Calculated properties

At the HSE level, tetragonal perovskite PbTiO3 (-3% equibiaxial strain in (001)) shows a computed band gap of 3.02 eV.
According to HSE06@PBE, A-La2O3 (-2.4% equibiaxial strain in (0001)) has a computed band gap of 5.70 eV. Experimentally, unstrained La2O3 (P-3m1) has a band gap of 6.0 eV.
According to r²SCAN, CsCl-type YZn (+1% equibiaxial strain in (001)) has a computed band gap of 0.00 eV. In the lab, unstrained YZn (Pm-3m) shows a band gap of 0 eV (a metal, no gap).
At the HSE06@PBE level, trigonal InAlPAs (P3m1) (-1.2% equibiaxial strain in (0001)) shows a computed band gap of 2.00 eV.
At the WC level, ZrScRu2 (P4/mmm) shows a computed band gap of 0.00 eV.
According to GGA-PBE, hexagonal LiO (P63/mmc) has a computed band gap of 2.04 eV. In the lab, it shows an optical gap of 3.0 eV (powder, 295 K, UV/Vis diffuse reflectance).
According to LDA (VWN), rocksalt CdO has a computed band gap of 0.00 eV. As measured, it has an optical gap of 2.5 eV.
At the GGA-PBEsol level, tetragonal ordered Si0.5Ge0.25Sn0.25 (P-4m2) (-1% equibiaxial strain in (001)) (remark: doubtful: the gap is so narrow that the bands may be crossed or inverted) shows a computed band gap of 0.12 eV.
According to PW91+SOC, SrAl2 (Fd-3m) (on the lattice of SrRh2) has a computed band gap of 0.00 eV.
At the GW (G0W0 from PBE) level, cubic Li2O (Fm-3m) (under an applied pressure of 2.5 GPa) shows a computed band gap of 7.50 eV. When Li2O (Fm-3m) at ambient pressure is measured, the band gap is 8.0 eV.
At the rSCAN level, tetragonal MoSiC2 (P-4m2) shows a computed band gap of 0.00 eV.
At the GW (G0W0 from PBE) level, cubic PbS (Fm-3m) (at the lattice parameters of PbSe) shows a computed band gap of 0.96 eV. Experimentally, unstrained PbS (Fm-3m) has a band gap of 0.41 eV (bulk).
According to GW (G0W0 from PBE), rock-salt NaBr (Fm-3m) (at 0.5 GPa) has a computed band gap of 6.65 eV. In experiments on NaBr (NaCl structure, Fm-3m) at ambient pressure, the band gap is 7.5 eV.
According to GW (G0W0 from PBE), trigonal Al2InN3 (P-3m1) has a computed band gap of 3.58 eV.
According to HSE06@PBE, AlH3 (R-3c) has a computed band gap of 3.65 eV. As measured, AlH3 (R-3c) has an optical gap of 3.72 eV (powder, UV-vis diffuse reflectance absorption edge).
At the GW (G0W0 from PBE) level, sphalerite ZnTe (under an applied pressure of 1.5 GPa) shows a computed band gap of 2.43 eV. Measurements on ZnTe (F-43m) at ambient pressure find a band gap of 2.3 eV (300 K).